Calculated properties

Within DFT (PBEsol), Al2Ga2Se4TeS [P1] is found to have a calculated bandgap of 1.73 eV. Within HSE06 hybrid DFT, a ScOsGe(101̄0) slab [P6̄2m, hexagonal] (6.0 Å film) is found to have a calculated bandgap of 0.00 eV. The (010) surface of Ti3VC2N2 [Cm] (4.5 Å film) was studied in r2SCAN meta-GGA, where its calculated bandgap equals 0.00 eV. A (100)-oriented film of BaSr₈Ca₄ (about 7 Å thick (on the ordered crystal's own axes), with Li for the outermost Ca) was studied in HSE06 hybrid DFT, where its calculated bandgap equals 0.00 eV. Measurements on bulk HgS (P3221) find a band gap of 2.0 eV. a HgS(101) slab [P4₂/mnm, tetragonal] (14.4 Å film) was studied in BLYP, where its calculated bandgap equals 1.91 eV. Within SOGGA, a ScPtNiGa(101̄0) slab [P6₃mc, hexagonal] (14.4 Å film) is found to have a calculated bandgap of 0.00 eV. CsAuTe [Pmma] was studied in HSE06 hybrid DFT, where its calculated bandgap equals 1.86 eV. a Zr₃NbC₂N₂(112̄0) slab [R3̄m, rhombohedral] (8.1 Å film) was studied in BEEF-vdW, where its calculated bandgap equals 0.00 eV. An ultrathin sheet of MgGa₂Te₄ [R3̄m, rhombohedral] (2 layers) was studied in HSE06+D3, where its calculated bandgap equals 0.77 eV. a Fr₄RbBr₅(010) slab [Immm, orthorhombic] (10.9 Å film) was studied in HSE06 hybrid DFT, where its calculated bandgap equals 4.93 eV. Within r2SCAN-L, MgZrRh [P4/nmm, tetragonal] is found to have a calculated bandgap of 0.00 eV. An ultrathin sheet of TaW₄S₈Se₂ [Cm, monoclinic] (1 layer) was studied in HISS, where its calculated bandgap equals 0.00 eV. Within HSE06 hybrid DFT, a (110)-oriented film of CoGaGe (about 10 Å thick (on the ordered crystal's own axes), with Ni for the outermost Co) is found to have a calculated bandgap of 0.00 eV. Within HSE12, a MnNi₂Al₃(110) slab [P4/mmm, tetragonal] (7.9 Å film) is found to have a calculated bandgap of 0.00 eV. The (001) surface of Au3O4 [P21/c] (8.1 Å film) was studied in HSEsol, where its calculated bandgap equals 0.00 eV. a Cd₃Hg₂SeTe₄(112̄0) slab [R3m, rhombohedral] (6.8 Å film) was studied in N12-SX, where its calculated bandgap equals 1.82 eV. an InAl₃P₃As(010) slab [Cm, monoclinic] (9.9 Å film) was studied in r2SCAN+D3(BJ)-ATM, where its calculated bandgap equals 1.37 eV. The (010) surface of Hg3Zn2SeTe4 [Imm2] (4.4 Å film) was studied in HSE06 hybrid DFT, where its calculated bandgap equals 2.02 eV. Experiment gives bulk PdCu3 (Fm-3m) a band gap of 0 eV (a metal, no gap). Within HISS+SOC, a PdCu₃(100) slab [I4/mmm, tetragonal] (9.2 Å film) is found to have a calculated bandgap of 0.00 eV. Sc₅SnBi₄ [I4/m, tetragonal] was studied in r2SCAN meta-GGA, where its calculated bandgap equals 0.00 eV. Within HSE06+D3, an ultrathin sheet of P₂S₃ [Pmn2₁, orthorhombic] (4 layers) is found to have a calculated bandgap of 3.42 eV. Within HSE06 hybrid DFT, a Mg₃YSc₃(0001) slab [P6₃/m, hexagonal] (5.2 Å film) is found to have a calculated bandgap of 0.00 eV. Within HSE12s, a ZrHgS₂(112̄0) slab [R3̄m, rhombohedral] (7.2 Å film) is found to have a calculated bandgap of 1.07 eV. CoAgCu2 [R3m] was studied in HSE06 hybrid DFT, where its calculated bandgap equals 0.00 eV. Within RS-DDH, AgAlSTe [Cc, monoclinic] is found to have a calculated bandgap of 2.34 eV. In₅PAs₂Sb₂ [Imm2, orthorhombic] was studied in HSE06 hybrid DFT, where its calculated bandgap equals 0.28 eV. a SrRh₂Sn₂(100) slab [P4/nmm, tetragonal] (9.0 Å film) was studied in DFT (PBEsol), where its calculated bandgap equals 0.00 eV. a MgTi₂C(112̄0) slab [R3m, rhombohedral] (9.2 Å film) was studied in HSE06 hybrid DFT, where its calculated bandgap equals 0.00 eV. Within HISS, a (110)-oriented film of Al₂SbBi (about 9 Å thick) is found to have a calculated bandgap of 1.26 eV. In experiments on AuAl (phase not stated), the band gap is 0 eV (metallic, no gap). AuAl [P4/nmm] was studied in vdW-DF-cx, where its calculated bandgap equals 0.00 eV. a Ca₂PtP(010) slab [Amm2, orthorhombic] (4.3 Å film) was studied in HISS, where its calculated bandgap equals 0.00 eV. Within HSE06 hybrid DFT, a Pb₄CdS₅(001) slab [I4/m, tetragonal] (5.9 Å film) is found to have a calculated bandgap of 2.47 eV.